Calculated properties

compound & space group & functional & volume per atom [Å3/atom] & experimental value \\
\hline
Sc4Au2O & I4/mmm & r2SCAN & 18.5 & - \\
C$_6$H$_{16}$Br$_4$N$_2$Pb & P2$_1$/c, no. 14 & r²SCAN+rVV10 & 13.0 & volume 13.35 Å³/atom (173 K, diffraction) \\
BrCaS$_2$Te & P2$_1$/m, no. 11 & r²SCAN+rVV10 & 34.7 & - \\
Ga$_6$MgY & P4/mmm, no. 123 & r2SCAN & 18.4 & - \\